DFT results

rhombohedral SbRhF6 (R-3, #148) / SevenNet-0 (machine-learned potential) (remark: without LO-TO splitting) / maximum zone-center phonon frequency (no LO-TO splitting): 439 cm^-1
scheelite-type VYO4 (I41/a, #88) / PET-OMat-S (machine-learned potential) / volume: 12.2 Å3/atom [lab value: VYO4 (I41/amd): volume 13.28 Å³/atom (diffraction)]